First-principles data

Na2IrO3 (space group C2/m), +2.25% uniaxial strain along [100]
functional: DFT-PBE
lattice constant a: 5.664 Å
lattice constant b: 9.493 Å
lattice constant c: 5.623 Å
density: 6.682 g/cm³
mean distance to the nearest neighbour: 2.143 Å
shortest distance from Ir to its first shell of neighbours: 2.057 Å
experimental value: Na2IrO3 (monoclinic honeycomb, C2/m): a = 5.427, b = 9.395, c = 5.614 Å (single crystal, x-ray diffraction, on the paper's own axes)

Ga₂AlSb₃ (space group I-4m2)
functional: DFT-PBEsol
elastic constant C13: 38.18 GPa
elastic constant C33: 81.09 GPa
elastic constant C44: 38.52 GPa
Poisson's ratio (Hill average): 0.256
Vickers hardness (empirical estimate): 4.617 GPa
longitudinal speed of sound in a polycrystal: 4.268 km/s